According to DFT (r2SCAN), Ca2CuF8 in C2/m ((010)-plane biaxial strain: +2%) has a maximum site-projected spin moment of 0.607 Bohr magnetons, an elastic strain energy of 4.816 meV/atom and an average in-plane stress (σ_xx + σ_yy)/2 (tensile > 0) of 3.420 GPa.
At the WC level, UAgSi in P6_3/mmc shows a DOS within ~0.2 eV of E_F of 1.331 states/eV per atom, a spin polarization near E_F of 26.48 % and a maximum site-projected spin moment of 1.920 Bohr magnetons.
According to DFT (r2SCAN), Be2SnGePAs3 in P1 (at 1.5 GPa) has a calculated minimum direct band gap of 1.217 eV.
According to hybrid DFT (HSE06), CsRb2RhO4 in I-4m2 (ε_[001] = -2%, uniaxial) has a mean atomic volume of 21 Å3/atom.
According to MACE-MPA-0 (machine-learned potential), CaAg2SnSSe3 in P1 has a lowest zone-centre optic mode frequency (negative when imaginary) of 22.41 cm^-1.
According to DFT (r2SCAN), V2In in Cmcm has a mean atomic volume of 16 Å3/atom.
At the WC level, L12 FePt3 (ε_[111] = +1.6%, uniaxial) (remark: not the ground state) shows a magnetization M of 1.1 μ_B/atom. When unstrained FePt3 (disordered, Fm-3m) is measured, the saturation moment per atom is 1 μB (disordered by plastic deformation, 24.9 at.% Fe).
According to r2SCAN+D3(BJ), HfTiTe4 in C2/m has a mean atomic volume of 29 Å3/atom.
According to MACE-MPA-0 (machine-learned potential), SiP2O7 in P6_3/m has a mean atomic volume of 12 Å3/atom. In the lab, SiP2O7 (P21/c) shows a volume of 10.88 Å³/atom (diffraction).
At the hybrid DFT (HSE06) level, KIrS2 in P6_3/mmc shows a calculated minimum direct band gap of 2.402 eV, a reciprocal of the direction-averaged inverse hole effective mass of 0.939 m0, an arithmetic mean of the Voigt and Reuss shear moduli of 42.45 GPa, an E_Hill of 107.7 GPa, a second-order elastic constant C11 of 180.1 GPa and a second-order elastic constant C12 of 62.98 GPa.
According to DFT (r2SCAN), HgSnN2 in I-42d has a mean atomic volume of 16 Å3/atom.
According to hybrid DFT (HSE06), Sn3Pb3S2Te4 in Pm (ε_[100] = -0.5%, uniaxial) has a calculated minimum direct band gap of 0.338 eV.